Computed values

With DFT (LDA), we obtain for YGa2N3 (space group P-3m1) (remark: doubtful) a one-third of the trace of the high-frequency dielectric tensor of 9.523 and a static refractive index n(0) averaged over directions of 3.086. Calculations on NbVW$_2$ (space group P2/m) (+1.2% [010] uniaxial strain) with SCAN yield a mean density of states in a window of roughly ±0.2 eV centred on E$_F$ of 0.785 states/eV per atom and an average Fermi velocity of 4.854 10⁵ m/s. With DFT-PBE, we obtain for SiGe (space group Cm) (+1.6% biaxial strain in the (001) plane) a first-shell Si bond distance (max.) of 2.483 Å and an out-of-plane strain normal to (001) of -0.569 %. With DFT-PBE, we obtain for Au$_2$In$_3$Sb (space group R3m) ((0001) plane strained biaxially by -1%) (remark: doubtful) a strain energy per atom of 1.275 meV/atom. Calculations on Ba2SbI (space group P4/mmm) (+2.4% biaxial strain in the (001) plane, other dimensions held) with LDA+SOC (remark: doubtful) yield a mean density of states in a window of roughly ±0.2 eV centred on E$_F$ of 0.164 states/eV per atom. Calculations on Cd$_3$ZnS$_2$Se$_2$ (space group P3m1) with DFT-HSE06 yield a calculated minimum direct energy gap of 1.745 eV. With r2SCAN+rVV10, we obtain for CdZnO2 (space group Cm) (started as Cm (form 2)) a calculated minimum direct energy gap of 0.403 eV. Calculations on In$_8$P$_3$As$_5$ (space group P2) with LAK yield a conduction-band effective mass of 0.06 m_e. Calculations on NaBO$_2$ (space group Amm2) with DFT-PBE yield a cell volume per atom of 11.5 Å³/atom. Experimentally, NaBO2 (R-3c) has a volume of 11.08 Å³/atom (diffraction). Calculations on 2H-WSe$_2$ (space group P6$_3$/mmc) ((0001) plane strained biaxially by -2.4%) with PBE0@PBE yield a calculated minimum direct energy gap of 2.902 eV. Measurements on unstrained WSe2 (P63/mmc) find a smallest direct gap of 1.62 eV (spectroscopic ellipsometry). With DFT-PBEsol, we obtain for SnGeN2 (space group Ima2) (+0.5% biaxial strain in the (001) plane) an a of 5.660 Å, a unit cell dimension b of 7.736 Å, a unit cell dimension c of 5.087 Å, a theoretical density of 6.541 g/cm3, a mean nearest-neighbor separation of 1.963 Å and a shortest center-to-vertex distance in the Sn coordination polyhedron of 2.252 Å. With CHGNet 0.3.0 (machine-learned potential), we obtain for α-FeF$_3$ (remark: not the ground state) a cell volume per atom of 13.5 Å³/atom. As measured, it has a volume of 12.98 Å³/atom (diffraction).